Simulation summary

[PET-OMat-S (machine-learned potential)] ordered Sc0.5In0.5N (space group No. 156): cell volume per atom = 15.3 Å^3/atom
[DFT (PBEsol)] Co1 Cu2 In2 (space group No. 156), at 16 GPa: electronic density of states near the Fermi level (within about 0.2 eV) = 0.660 states/eV per atom, largest single-site spin moment (m_max) = 0.000 Bohr magnetons
[DFT (r2SCAN)] ZrSb2 (space group I4/mcm): mass density = 7.582 g/cm³, mean nearest-neighbor separation = 2.913 Å, lattice parameter a = 6.834 Å, c = 6.278 Å, mean distance d_avg of the 10 nearest atoms from the Zr site = 3.066 Å
[DFT (PBEsol)] O8 Si1 Zr3 (space group No. 121): cell volume per atom = 10.6 Å^3/atom
[vdW-DF-cx+SOC] Fe2 Rh1 V1 (space group No. 139) (remark: doubtful): electronic density of states near the Fermi level (within about 0.2 eV) = 1.213 states/eV per atom, largest single-site spin moment (m_max) = 1.199 Bohr magnetons, magnitude of the largest atomic orbital magnetic moment = 0.038 Bohr magnetons
[DFT-LDA] O6 Sb1 Sc1 Zn2 (space group No. 146), under uniaxial strain of +3.6% in the [0001] direction: E_strain = 8.399 meV atom⁻¹, tension-positive uniaxial stress = 6.981 GPa
[PET-MAD-S 1.6 (machine-learned potential)] Zn3HgW2O8 (space group P1), +1.2% uniaxial strain along [001]: cell volume per atom = 14.2 Å^3/atom
[rVV10] ordered MoS0.75Se0.25Te (space group No. 156), +1.6% biaxial strain in (0001), no Poisson relaxation (remark: without LO-TO splitting): highest optical phonon frequency at Γ = 390 cm⁻¹
[PET-OMat-S (machine-learned potential)] Mo5 V3 (space group No. 123), at 16 GPa: cell volume per atom = 13.9 Å^3/atom
[vdW-DF2] YSnSb2 (space group P4/mmm) (remark: doubtful: the cell and its end members may not have kept one structure): mixing enthalpy with respect to Fm-3m SnSb and Fm-3m YSb = 79.11 meV atom⁻¹
[DFT (PBEsol)] Cu6 Ge2 S1 (space group No. 189): electronic density of states near the Fermi level (within about 0.2 eV) = 0.285 states/eV per atom
[vdW-DF3-opt2] As2 Ge2 O1 (space group No. 36): average electron effective mass = 0.26 m_e
[DFT (PBEsol)] ordered Ta0.5Nb0.5W (space group No. 10): electrical resistivity at 300 K = 6.0 μΩ-cm
[DFT (PBEsol)] CoIrNi4Cu2 (space group I4/mmm): bulk modulus B_0 = 223 GPa
[SevenNet-l3i5 (machine-learned potential)] Bi1 Cu2 La1 O2 S2 (space group No. 99) (remark: without LO-TO splitting): highest optical phonon frequency at Γ = 430 cm⁻¹
[MACE-MPA-0 (machine-learned potential)] Bi1 Ge1 Te2 (space group No. 166): frequency of the lowest Γ-point optical mode (negative values denote imaginary frequencies) = 21.30 cm⁻¹
[DD-PBE0] O2 Sn1 (space group No. 62), lattice parameters set to TiO2 values: theoretical band gap E_g = 4.91 eV [measured: O2 Sn1 (P42/mnm): band gap 3.6 eV (n-type)]
[hybrid DFT (HSE06)] Ag1 Ca4 (space group No. 87): theoretical band gap E_g = 0.00 eV
[HSE12] Sr2CaAl3 (space group P4/mmm), on the lattice of Sr2CaMg3: electronic density of states near the Fermi level (within about 0.2 eV) = 0.579 states/eV per atom
[DFT (r2SCAN)] Pb2Zn2Se3Te (space group Pm): harmonic average of the effective mass of holes over crystal directions = 0.724 m_e
[r2SCAN+D3(BJ)] Ba1 Mn1 Si1 (space group No. 129): mass density = 4.096 g/cm³, mean nearest-neighbor separation = 2.798 Å, lattice parameter a = 4.257 Å, c = 9.860 Å, mean distance d_avg of the 8 nearest atoms from the Ba site = 3.492 Å
[DFT-LDA] Ni4 Pd1 W1 (space group No. 216): ΔE_f = -0.12 eV atom⁻¹
[PET-OMAD-S (machine-learned potential)] Mg1 Pb3 S6 Sn2 (space group No. 156): cell volume per atom = 23.6 Å^3/atom
[N12] Na1 O2 Rb1 Zn1 (space group No. 107) (remark: doubtful): harmonic average of the effective mass of holes over crystal directions = 2.240 m_e
[DFT (r2SCAN)] La4 P1 Sn1 (space group No. 123): electrical resistivity at 300 K = 48.1 μΩ-cm
[HISS+SOC] Ba6 Cd2 In3 Na1 (space group No. 71), under biaxial strain of +1% in the (010) plane: theoretical band gap E_g = 0.00 eV
[MGGAC] zinc-blende BeSe, +1% biaxial strain in (001), no Poisson relaxation: theoretical E_g (direct) = 6.034 eV [measured: unstrained BeSe (zincblende, F-43m): smallest direct gap 5.5 eV (direct gap at zone centre)]
[DFT (PBEsol)] rhombohedral LaGaO3, under biaxial strain of +1.2% in the (0001) plane: static dielectric constant κ = 35.3 [measured: unstrained LaGaO3 (perovskite, Pnma): static permittivity 25 (298 K)]
[r2SCAN+D3(BJ)] Ac3 Br3 Cl1 H3 I2 (space group No. 8): cell volume per atom = 29.8 Å^3/atom
[PET-OMAD-S (machine-learned potential)] HfSnS2Se2 (space group Imm2): ΔE_f = -0.88 eV atom⁻¹
[LAK] ordered AlSnSe1.5S0.5 (space group No. 42), under uniaxial strain of -3% in the [010] direction: electronic density of states near the Fermi level (within about 0.2 eV) = 0.231 states/eV per atom
[EAM (force field)] Au3 Cu1 (space group No. 194): cell volume per atom = 15.7 Å^3/atom [measured: Au3 Cu1 (Pm-3m): volume 17.07 Å³/atom (diffraction)]